Computed values

tetragonal magnesium tantalate [P4₂/mnm] by HSE06+D3 → theoretical band gap 4.52 eV; vs lab value: optical gap = 4.28 eV (at an unstated temperature, from the absorption edge in transmission, on a single crystal)
defect chalcopyrite cadmium thiogallate by r2SCAN+D4 → theoretical band gap 2.80 eV; vs lab value: band gap = 3.44 eV (single crystal, photoelectric measurements)
spinel Mn ferrite [Fd3̄m], cell and ions relaxed in r2SCAN+U by TASK → theoretical band gap 0.73 eV; vs lab value: MnFe2O4 (Fd-3m): optical gap = 1.5 eV (nanostructure, 6 nm, diffuse reflectance)
monoclinic KCu₄AsS₄ [P2₁] by vdW-DF-cx → theoretical band gap 1.15 eV
monoclinic tungsten tetrachloride [C2/m] by HSEsol → theoretical band gap 1.24 eV
trigonal SrCd₂Sb₂ [P3̄m1], using the r2SCAN-rVV10 relaxed structure by TASK → theoretical band gap 0.69 eV
tetragonal bismuth oxyselenide [I4/mmm], r2SCAN-optimized structure by DFT-HSE06 → theoretical band gap 1.10 eV
cubic thallium(I) chloride [Pm3̄m] by PBE0 → theoretical band gap 3.58 eV; vs lab value: band gap = 3.25 eV (CsCl structure, 4.2 K, indirect, X6+ to R6-)
rhombohedral cesium germanium trichloride [R3m] by optB88-vdW → theoretical band gap 1.65 eV
inverse spinel magnesium ferrite [Imma], cell and ions relaxed in r2SCAN+U by G₀W₀@r2SCAN+U with spin-orbit coupling → theoretical band gap 3.08 eV
cubic BST50 [Fm3̄m] by AM05 → theoretical band gap 1.81 eV; vs lab value: Ba0.5Sr0.5TiO3 (alloy, Pm-3m): optical gap = 3.05 eV (film, spin-coated at 5500 rpm on Si, annealed at 850 C, Tauc plot from reflectance)
orthorhombic Cs₂CuNbSe₄ [Fddd], using the r2SCAN-rVV10 relaxed structure by G₀W₀@r2SCAN → theoretical band gap 2.81 eV
corundum-type Mg₄Ta₂O₉ [P3̄c1], r2SCAN-optimized structure by evGW0 → theoretical band gap 7.30 eV
double perovskite lanthanum magnesium titanate by BEEF-vdW → theoretical band gap 3.18 eV
zircon-type LuPO4 [I41/amd] by B3LYP → theoretical band gap 8.15 eV; vs lab value: band gap = 8.27 eV (approximate)
natrotantite (Na₂Ta₄O₁₁), r2SCAN-optimized structure by G₀W₀@HSE06 → theoretical band gap 5.77 eV; vs lab value: band gap = 4.3 eV (powder)
monoclinic cadmium tetraphosphide [P2₁/c] by BEEF-vdW → theoretical band gap 0.67 eV; vs lab value: band gap = 0.91 eV
monoclinic RbAuI₃ [C2/m] by RPBE (remark: it relaxed far from the starting structure) → theoretical band gap 0.80 eV; vs lab value: band gap = 1.11 eV (distorted double perovskite, monoclinic, powder absorption spectroscopy)
monoclinic potassium hexafluoroyttrate [P2₁/c] by HSEsol → theoretical band gap 8.74 eV
monoclinic Y₂Mo₄O₁₅ [P2₁/c], r2SCAN-optimized structure by HISS → theoretical band gap 5.50 eV; vs lab value: band gap = 3.5 eV (monoclinic, powder, UV-vis diffuse reflectance)
K2Hg3Sn2S8 [Aea2] by r2SCAN0 → theoretical band gap 3.24 eV; vs lab value: band gap = 2.4 eV (α, orthorhombic)
SiS2-type beryllium chloride by PBE0 → theoretical band gap 8.39 eV
cubic Cd₄As₂Br₃ [Pa3̄], using the r2SCAN-rVV10 relaxed structure by mTASK → theoretical band gap 2.53 eV
orthorhombic caesium metavanadate [Pbcm] by PBE0 (remark: it relaxed far from the starting structure) → theoretical band gap 5.50 eV; vs lab value: optical gap = 3.37 eV (powder, indirect, Tauc plot)